Calculated properties

- Sr2Cu2MgO2Se2 (#139): DFT (PBEsol) mean electron effective mass 0.18 m_e
- SrCaAgMg (#8): hybrid DFT (HSE06) (remark: doubtful: it includes the strain energy of another functional's geometry) formation energy -0.1 eV/atom
- GaSb, biaxially strained by -0.8% in the (001) plane: DFT-LDA volume 28 Å³/atom
- Mn2CoGa3 (#123): DFT (PBEsol) density of states within about 0.4 eV of the Fermi level 0.560 states/eV per atom, largest spin moment on one atom 2.430 μB
- BaSi2 (P4332), -0.75% biaxial strain in the (001) plane: SevenNet-0 (machine-learned potential) (remark: without LO-TO splitting) highest zone-center phonon frequency 264 cm-1; vs observed: BaSi2 (orthorhombic, Pnma): highest zone-centre phonon = 486 cm⁻¹ (film, Raman microscopy)
- Hf3TaSn2 (#164), lattice fixed to that of Ti3TaSn2: DFT (PBEsol) density of states within about 0.2 eV of the Fermi level 0.483 states/eV per atom, shear modulus (Hill average) 71.49 GPa, Young's modulus (Hill average) 194.2 GPa, elastic constant C11 354.8 GPa, elastic constant C12 195.1 GPa, elastic constant C13 139.8 GPa
- LiBaSr3B3N6 (#166): PET-MAD-S 1.6 (machine-learned potential) formation energy -1.3 eV/atom
- K3Mg2F7 (I4/mmm): DFT (r2SCAN) density 3.010 g/cm³, mean distance to the nearest neighbour 2.158 Å, lattice constant a 3.960 Å, mean distance from the Mg site to its 6 nearest neighbours 1.984 Å
- ordered La2Ni2GeAs0.5P0.5 (#44), under uniaxial strain of +0.8% in the [010] direction: DFT (r2SCAN) volume 21 Å³/atom
- PdSe (#194): hybrid DFT (HSE06) (remark: doubtful: it includes the strain energy of another functional's geometry) energy relative to the R-3m structure -61.87 meV/atom
- SmFe2C2 (#139): DFT (PBEsol) (remark: without LO-TO splitting) highest zone-center phonon frequency 620 cm-1
- Sc4IrCoFe2 (R-3m): DFT (PBEsol) density 7.561 g/cm³, mean distance to the nearest neighbour 2.646 Å, lattice constant a 4.386 Å, lattice constant c 21.46 Å, mean distance from the Fe site to its 8 nearest neighbours 2.685 Å